{"formula": "RuCoSi2", "sg": "P21", "case": "-4.5% biaxial strain in the (001) plane", "xc": "PBE", "density of states within about 0.2 eV of the Fermi level [states/eV per atom]": 0.686}
{"formula": "Co2NiCu", "sg": "I4/mmm", "xc": "MACE-MPA-0 (machine-learned potential)", "lowest optical phonon at the zone centre (negative if imaginary) [cm⁻¹]": 168.5}
{"formula": "Ta2Nb3N5", "sg": "R-3m", "case": "at 10 GPa", "xc": "PBE", "density of states within about 0.2 eV of the Fermi level [states/eV per atom]": 0.443}
{"formula": "AuK2F4", "sg": "C2/m, #12", "xc": "PBE", "density of states within about 0.2 eV of the Fermi level [states/eV per atom]": 0.498}
{"formula": "VNbCN", "sg": "P3m1", "case": "-3% biaxial strain in the (0001) plane", "xc": "PBEsol", "density of states within about 0.2 eV of the Fermi level [states/eV per atom]": 0.433, "mean Fermi velocity [10⁵ m/s]": 3.850, "energy relative to the unstrained cell [meV/atom]": 40.12, "mean in-plane stress, positive in tension [GPa]": -23.04}
{"formula": "Sn4S5Se3", "sg": "Cm", "case": "-0.5% biaxial strain in the (001) plane", "xc": "PBE", "energy relative to the unstrained cell [meV/atom]": 0.336, "mean in-plane stress, positive in tension [GPa]": -0.416}
{"formula": "YBaCuCrO5", "sg": "P4mm", "xc": "CHGNet 0.3.0 (machine-learned potential)", "elastic constant C44 [GPa]": 24.81, "Poisson's ratio (Hill average)": 0.319, "longitudinal speed of sound in a polycrystal [km/s]": 5.003, "transverse speed of sound in a polycrystal [km/s]": 2.582, "elastic Debye temperature [K]": 363.8}
{"formula": "TlWCs2F6", "sg": "Fm-3m, #225", "xc": "rev-vdW-DF2", "calculated band gap [eV]": 0.00}
{"formula": "ordered Hf0.5Zr0.5O2", "sg": "I41/a, #88", "xc": "PBEsol", "density [g/cm³]": 8.380, "mean distance to the nearest neighbour [Å]": 2.064, "lattice constant a [Å]": 5.057, "lattice constant c [Å]": 10.34, "mean distance from the Zr site to its 4 nearest neighbours [Å]": 2.073}
{"formula": "B2 AgMg", "sg": "Pm-3m, #221", "xc": "PBE", "density of states within about 0.2 eV of the Fermi level [states/eV per atom]": 0.275, "mean Fermi velocity [10⁵ m/s]": 13.27}
{"formula": "L12 AgPt3", "measured": "volume 14.83 Å³/atom (diffraction)", "xc": "PET-OMAD-S (machine-learned potential)", "volume [Å³ per atom]": 15.3}
{"formula": "ordered Hf0.5Ti0.5", "sg": "R-3m, #166", "xc": "PBEsol", "density [g/cm³]": 9.761, "mean distance to the nearest neighbour [Å]": 2.993, "lattice constant a [Å]": 3.024, "lattice constant c [Å]": 14.58, "shortest distance from Ti to another atom [Å]": 2.993}